tetragonal IrAl2 (space group P4/mmm) by revPBE => elastic constant C13 80.07 GPa, elastic constant C33 382.4 GPa, elastic constant C44 59.21 GPa
WS3 (space group P6/mmm) by DFT-LDA => density of states within about 0.4 eV of the Fermi level 0.578 states/eV per atom
CsCl-type LuMg by MACE-MPA-0 (machine-learned potential) => bulk modulus 47 GPa
tetragonal VMoN2 (space group P4/mmm) by DFT-LDA => net magnetic moment 0.00 μB per atom
tetragonal Ag3CoO3 (space group P4_2/mnm) by PBE+U => largest spin moment on one atom 1.890 μB
Sc2Ge2Te5 (space group P-3m1), +0.5% biaxial strain in the (11-20) plane by HSE06 hybrid DFT => calculated band gap 1.12 eV
orthorhombic ordered Ge0.25Si0.75 (space group Fmm2), -2% isotropic strain within the (100) plane by PET-MAD-S 1.6 (machine-learned potential) => energy relative to the unstrained cell 8.594 meV/atom, mean in-plane stress, positive in tension -3.181 GPa
rhombohedral In4TeSe2S (space group R3m), -1.5% isotropic strain within the (0001) plane by DFT-LDA => calculated band gap 0.16 eV
tetragonal SrSnZr2O6 (space group P4/mmm) by GW (G0W0@PBE) => calculated smallest direct gap 3.888 eV
trigonal CoCuAl (space group P3m1) by EAM (force field) (remark: doubtful: it relaxed to a cell whose proportions differ from the given one's by over 8%) => volume 13.1 Å³ per atom
trigonal Al3NPAs (space group P3m1), -2.4% isotropic strain within the (0001) plane by DFT (PBEsol) => energy relative to the unstrained cell 10.30 meV/atom, mean in-plane stress, positive in tension -4.176 GPa
monoclinic Th2N2BrCl (space group P2_1/m), -1.5% isotropic strain within the (001) plane by r²SCAN+rVV10 => energy relative to the unstrained cell 4.378 meV/atom, mean in-plane stress, positive in tension -2.376 GPa
Mo4SSe7 (space group Cm), at 3 GPa by DFT-LDA => calculated band gap 0.48 eV
CuGaO2 (space group P3m1) by DFT (PBEsol) => volume 11.9 Å³ per atom [observed: CuGaO2 (R-3m): volume = 11.32 Å³/atom (diffraction)]
tetragonal ordered Sc0.5Al0.5N (space group P4/mmm), +2% [100] uniaxial strain by GW (G0W0@PBE) => calculated smallest direct gap 1.664 eV
cubic ordered Sn0.875Ge0.125 (space group P-43m), -1.5% isotropic strain within the (110) plane by DFT-LDA => volume 30.9 Å³ per atom
monoclinic Mg2CdZnTe4 (space group Cm) by r²SCAN+D3(BJ)-ATM (remark: doubtful: it includes the strain energy of another functional's geometry) => formation energy -0.77 eV per atom
orthorhombic TiRuIr2O8 (space group Cmm2), -0.8% [010] uniaxial strain by SevenNet-0 (machine-learned potential) => volume 10.9 Å³ per atom
monoclinic ordered WSe1.5S0.5 (space group Cm) by r²SCAN+D3(BJ) => volume 20.0 Å³ per atom
trigonal Ir2Ni2SiGe (space group P3m1) by PET-OMat-S (machine-learned potential) => volume 13.0 Å³ per atom
monoclinic ordered In0.5Al0.5N (space group Cm), -0.75% [010] uniaxial strain by DFT (PBEsol) => volume 12.8 Å³ per atom
monoclinic Sc2In2YAlN6 (space group Cm) by DFT-LDA (remark: doubtful: it includes the strain energy of another functional's geometry) => formation energy -1.24 eV per atom
rhombohedral tin telluride (SnTe) (space group R-3m), constrained to the GeTe lattice by DFT-LDA (remark: doubtful) => density of states within about 0.2 eV of the Fermi level 0.131 states/eV per atom
spinel cadmium aluminate (space group Fd-3m), +1.6% [001] uniaxial strain by DFT-LDA => mean electron effective mass 0.31 electron masses